First-principles data

At the r2SCAN-L level, AgLa₂Pd₂ (Cmmm) ((001) in-plane biaxial strain of -3%, no out-of-plane cell relaxation) shows a DOS near EF (about ±0.2 eV) of 0.703 states/eV per atom. At the rev-vdW-DF2 level, Fe4STe3 (P4mm) (+3% biaxial strain in the (001) plane) shows a V/N of 20.8 A^3/atom. At the rev-vdW-DF2 level, MoSe₂ (P6̄m2) (under an applied pressure of 1 GPa) shows a hole effective mass mh* harmonically averaged over directions of 1.315 m0 and a median of the optical transition energies of 3.585 eV. As measured, MoSe2 (P63/mmc) has a hole mass of 0.6 m_e (monolayer, 80 K, micro-ARPES). At the BEEF-vdW level, PbPd₈Zn₂ (C2/m) (remark: doubtful: it includes the strain energy of another functional's geometry) shows a formation energy of -0.31 eV/atom. At the HSE level, O₃PbSn (I4/mcm) (biaxial ε∥ = +1.5%, (001) plane) shows a computed minimum direct energy gap of 3.398 eV, an E(ε) − E(0) of 4.620 meV/atom and an average in-plane normal stress (+ tensile, − compressive) of 3.853 GPa. Measurements on unstrained O3PbSn (Fd-3m) find a band gap of 2.8 eV (powder, UV-vis diffuse reflectance). According to r²SCAN, CoSi₂ (C2/m) has a B0 of 174 GPa. Experimentally, CoSi2 (Fm-3m) has a bulk modulus of 158 GPa (298 K, 660 A film on Si(100), from fitted C11 and C12, Brillouin scattering). At the MACE-MPA-0 (machine-learned potential) level, tetragonal SeTl (remark: without LO-TO splitting) shows an ω_max(Γ) of 184 cm⁻¹. At the r²SCAN level, Cr3Rh4 (I4/mmm) (+3% biaxial strain in the (001) plane, other dimensions held) shows a DOS near EF (about ±0.2 eV) of 1.068 states/eV per atom, an E(ε) − E(0) of 40.81 meV/atom and an average in-plane normal stress (+ tensile, − compressive) of 15.78 GPa. At the HSE level, Pt₂SnSr₅ (I4/mcm) shows a formation energy of -0.74 eV/atom. At the GGA-PBEsol level, 4H-SZn (biaxial ε∥ = +1%, (112̄0) plane) shows a median of the optical transition energies of 6.109 eV, an E(ε) − E(0) of 1.494 meV/atom and an average in-plane normal stress (+ tensile, − compressive) of 1.379 GPa. At the GGA-PBEsol level, CaAg6Sb2 (P4/mmm) (remark: without LO-TO splitting) shows an ω_max(Γ) of 164 cm⁻¹. At the GGA-PBEsol level, TiVMoGa4 (I-4m2) shows a computed bandgap energy of 0.00 eV. According to MACE-MPA-0 (machine-learned potential), Co₃Ti₂Y (P4/mmm) has a formation energy of -0.30 eV/atom. According to rVV10, C₈H₉NSe (P1̄) (under an applied pressure of 1.5 GPa) (remark: without LO-TO splitting) has an ω_max(Γ) of 3123 cm⁻¹. At the r2SCAN+rVV10 level, Cu₃TaZr₂ (P4/mmm) shows a V/N of 16.2 A^3/atom. According to MACE-MPA-0 (machine-learned potential), HgSeTe₄Zn₄ (Cm) has a lowest optical phonon frequency at Γ (imaginary shown as negative) of 28.83 cm⁻¹.